## AgSbTe [Pnma]
r²SCAN+rVV10 results
volume: 32.6 Å³/atom

## HfAl3Si [Pmmm]
r2SCAN meta-GGA results
volume: 16.8 Å³/atom

## Co₃YB₂ [P6/mmm]
r2SCAN meta-GGA results
volume: 10.8 Å³/atom
expt.: volume = 11.01 Å³/atom (diffraction)

## Sr3BiO5 [P1]
r2SCAN meta-GGA results
volume: 17.1 Å³/atom

## CoCuF₃ [Pmn2₁]
r²SCAN+U results
volume: 12.3 Å³/atom

## MoNb₂Ba₂KO₉ [Cmcm]
r2SCAN meta-GGA results
volume: 13.4 Å³/atom

## TiP [I4₁md]
r²SCAN+rVV10 results
volume: 15.5 Å³/atom

## BiCu [Cmcm]
optB86b-vdW results
volume: 23.1 Å³/atom

## Hg₂Li₄O₃ [P4/mmm]
r2SCAN meta-GGA results
volume: 13.5 Å³/atom

## Ag₂Ca₂SiO₅ [Ama2]
r2SCAN meta-GGA results
volume: 15.3 Å³/atom

## Ga₃YGe [C2/m]
r2SCAN meta-GGA results
volume: 19.6 Å³/atom

## GaSi₂Sb [R-3m]
r²SCAN+rVV10 results
volume: 24.0 Å³/atom